Calculated properties

Crystal	Symmetry	Case	experiment	Method	Remark	Result
HfVTe4	P-3m1	2 + 2 superlattice	-	rVV10	-	ρ 7.101 g/cm^3; mean nearest-neighbour distance 2.833 Å; lattice parameter a 3.898 Å; lattice parameter c 26.29 Å; average distance from Hf to its 6 nearest neighbors 2.900 Å; average distance from V to its 6 nearest neighbors 2.768 Å
Cu6LiPd	P4/mmm	1 + 1 superlattice	-	MACE-MPA-0 (machine-learned potential)	-	average volume per atom 12.6 Å³/atom
BV	Pnma	-	BV (Cmcm): volume 9.43 Å³/atom (diffraction)	r2SCAN meta-GGA	-	average volume per atom 9.0 Å³/atom
Co2FeGa2Ir2Zn	P4mm	1 + 1 superlattice	-	HSE06 hybrid DFT	-	magnetic moment 0.73 Bohr magnetons per atom
Ca3OSn2Sr3	P-3m1	2 + 2 superlattice	-	optB86b-vdW	doubtful: the average over energy may be far from the value at the Fermi level itself, and can even change the other way	density of states within about 0.4 eV of the Fermi energy 0.303 states/eV per atom
AlCa2La2Zn2	R-3m	2 + 2 superlattice	-	HISS	-	average volume per atom 29.7 Å³/atom
GeSi3Sr4	Pmm2	-	-	PET-MAD-S 1.6 (machine-learned potential)	-	formation energy per atom -0.61 eV per atom
rutile GeO2	-	-	formation enthalpy -580.1 kJ/mol (298.15 K)	RPA@r2SCAN	-	formation energy per atom -1.88 eV per atom